Computed values

SevenNet-l3i5 (machine-learned potential) run on CaF2-type NiSi2, (111) in-plane biaxial strain of -2% finished: average volume per atom = 13.3 Å^3/atom [measured: unstrained NiSi2 (Fm-3m): volume 13.17 Å³/atom (diffraction)]
GGA-PBEsol run on TiSiO4 (Cmmm) finished: average volume per atom = 9.2 Å^3/atom
rVV10 run on 2H-WS2 (P63/mmc) finished: average volume per atom = 18.6 Å^3/atom [measured: volume 17.68 Å³/atom (diffraction)]
PET-MAD-S 1.6 (machine-learned potential) run on RbLiF2 (C2/c), -1% uniaxial strain parallel to [100] finished: average volume per atom = 15.5 Å^3/atom [measured: unstrained RbLiF2 (C2/c): volume 15.92 Å³/atom (diffraction)]
BLYP run on Co2Ni3Si10 (I4/mmm), external pressure of 6 GPa finished: average volume per atom = 13.2 Å^3/atom
Tersoff (force field) run on Ge3Si (R3m), -2% biaxial strain in the (10-10) plane finished: average volume per atom = 21.3 Å^3/atom
PET-OMat-S (machine-learned potential) run on GaAlP2 (P3m1), -0.75% uniaxial strain parallel to [11-20] finished: average volume per atom = 20.8 Å^3/atom
GFN1-xTB (tight binding) run on WV3C4 (P-3m1) finished: average volume per atom = 9.2 Å^3/atom
PET-OMat-S (machine-learned potential) run on MgGePBi (R3m), +0.8% uniaxial strain parallel to [1-100] finished: average volume per atom = 27.0 Å^3/atom
r²SCAN+rVV10 run on SrGeCO (P3m1) finished: average volume per atom = 18.9 Å^3/atom
GGA-PBEsol run on ZrSi2O6 (C222) finished: average volume per atom = 17.2 Å^3/atom
GFN1-xTB (tight binding) run on PbSi4C3Ge2 (R3m) finished: average volume per atom = 16.1 Å^3/atom
GGA-PBEsol run on In2Al2P3Sb (Amm2), ordered Imm2 structure finished: average volume per atom = 24.8 Å^3/atom
r²SCAN run on GaBP2 (R3m), (0001) in-plane biaxial strain of -2% finished: average volume per atom = 15.5 Å^3/atom
GGA-PBEsol run on TaHfCN (R3m) finished: average volume per atom = 11.2 Å^3/atom
PET-MAD-S 1.6 (machine-learned potential) run on hcp Li finished: average volume per atom = 21.1 Å^3/atom [measured: volume 21.34 Å³/atom (78 K, diffraction)]
rVV10 run on AlN (P63/mmc) finished: average volume per atom = 15.8 Å^3/atom [measured: AlN (P63mc): volume 10.43 Å³/atom (diffraction)]
GGA-PBEsol run on TaNbC2 (C2/m), -0.8% uniaxial strain parallel to [001] finished: average volume per atom = 10.9 Å^3/atom
PBE+D3(BJ) run on Mo2S3Se (P3m1), +1.2% uniaxial strain along [11-20] finished: average volume per atom = 18.0 Å^3/atom
MACE-MPA-0 (machine-learned potential) run on CsTlCl3 (Fm-3m) finished: average volume per atom = 36.5 Å^3/atom
AM05 run on Sn3Ge2SiN8 (Pm) finished: average volume per atom = 14.2 Å^3/atom
PBE+D3(BJ) run on Sn3C2Ge (P3m1) finished: average volume per atom = 20.1 Å^3/atom
SevenNet-l3i5 (machine-learned potential) run on MgCdSn2O6 (R3), at 5 GPa finished: average volume per atom = 12.2 Å^3/atom
PBE+D3(BJ) run on Bi2Te2Se (R3m), +1.6% uniaxial strain parallel to [1-100] finished: average volume per atom = 31.8 Å^3/atom
PET-MAD-S 1.6 (machine-learned potential) run on TaVO5 (I4mm) finished: average volume per atom = 16.9 Å^3/atom [measured: TaVO5 (Pnma): volume 16.19 Å³/atom (diffraction)]
PET-OMAD-S (machine-learned potential) run on In2SbBi (P21/m) finished: average volume per atom = 28.3 Å^3/atom
GGA-PBE run on Zn2SnGeN4 (Pc), (010) in-plane biaxial strain of -1.5% finished: average volume per atom = 12.6 Å^3/atom
SevenNet-0 (machine-learned potential) run on double perovskite Sr2MgWO6 (I4/m), (001) in-plane biaxial strain of -2.4% finished: average volume per atom = 12.6 Å^3/atom
GGA-PBEsol run on AuS (Fm-3m) finished: average volume per atom = 17.3 Å^3/atom
LDA run on NaCl-type ScP finished: average volume per atom = 17.6 Å^3/atom [measured: volume 18.74 Å³/atom (diffraction)]
r²SCAN run on Sn3GeO8 (Immm), +1% biaxial strain in the (100) plane finished: average volume per atom = 11.6 Å^3/atom
SevenNet-l3i5 (machine-learned potential) run on CsCu2Cl3 (Cmcm), (001) in-plane biaxial strain of +1.5% finished: average volume per atom = 27.8 Å^3/atom [measured: unstrained CsCu2Cl3 (Cmcm): volume 26.32 Å³/atom (diffraction)]